crystal	symmetry	case	functional	remark	highest Γ-point phonon frequency [1/cm]	experiment
rhombohedral In4GaP2Sb3	R3m	+1% biaxial strain in the (0001) plane	r2SCAN	without LO-TO splitting	334	-
WNb5	C2/m	on the lattice of WMo5	r2SCAN	without LO-TO splitting	273	-
hexagonal YTlSe2	P63/mmc	+1% biaxial strain in the (0001) plane	r2SCAN	without LO-TO splitting	224	-
tetragonal Fe2SiGe	P4/mmm	-	HSE06	without LO-TO splitting	363	-
La6Sb2Se3S	C2	-	r2SCAN	without LO-TO splitting	217	-
trigonal K6O2S	P-31m	-	r2SCAN	without LO-TO splitting	300	-
tetragonal Sr5SSe4	I4/mmm	at 4 GPa	r2SCAN	without LO-TO splitting	253	-
tetragonal SrCaPd2Si2	P4mm	-	PBEsol	without LO-TO splitting	278	-
rhombohedral NaSc2BiO6	R3	at 16 GPa	HSE06	without LO-TO splitting	730	-
rhombohedral VS2	R3m	-2.4% uniaxial strain along [1-100]	rVV10	without LO-TO splitting	400	unstrained VS2 (P-3m1): highest zone-centre phonon 390 cm⁻¹ (powder, 5 K, far-infrared absorption in a CsI pellet)
YVS4	P-1	at 3 GPa	HSE06+D3	without LO-TO splitting	566	-
ScCo2Hf	Fm-3m	-	HSE06	without LO-TO splitting	256	-